Computed values

AlAs3GaIn, (010) thin film, ~10 Å thick ({100} of the parent tetragonal lattice), outermost As replaced by P; HSE06@PBE; calculated band gap: 1.45 eV
alpha-alane (AlH3), (11-20) face, thickness t = 11.2 Å; PBE+D3; calculated band gap: 1.73 eV [experiment: bulk AlH3 (R-3c): optical gap 3.72 eV (powder, UV-vis diffuse reflectance absorption edge)]
TaTe4, (110) film, about 9 Å thick, with S for the outermost Te; MS2; calculated band gap: 0.00 eV
BaNa2S2 (P-3m1), (11-20) face, thickness t = 13.6 Å; HSE06@PBE; calculated band gap: 3.42 eV
Cd2SeTe (P3m1); HSE; calculated band gap: 1.12 eV
GaS, sheet; GLLB-SC; calculated band gap: 4.04 eV
Ge2SSe (Pmc21), sheet, 2 layers; HSE06@PBE; calculated band gap: 1.56 eV [experiment: bulk Ge2SSe (alloy, Pnma): band gap 1.38 eV (polarised absorption and photoreflectance)]
3R-MoSe2, ultrathin sheet, 1 monolayer; rev-vdW-DF2; calculated band gap: 1.51 eV [experiment: MoSe2 (3-layer polytype, R3m): optical gap 1.51 eV (nanostructure, 2 layers, photoluminescence)]
In2Ga3AlAsP5 (P1); LDA; calculated band gap: 1.25 eV
Br5Cl5Cs2Sn4 (Cm); HSE06@PBE; calculated band gap: 3.80 eV
ordered Zr0.5Ti0.5O2 (I-4m2), (100) face, thickness t = 7.8 Å; GGA-PBEsol; calculated band gap: 2.98 eV [experiment: bulk Zr0.5Ti0.5O2 (alloy, Pbcn): band gap 3.65 eV (diffuse reflectance at room temperature)]
Si5Sn (P3m1); HSEsol; calculated band gap: 0.53 eV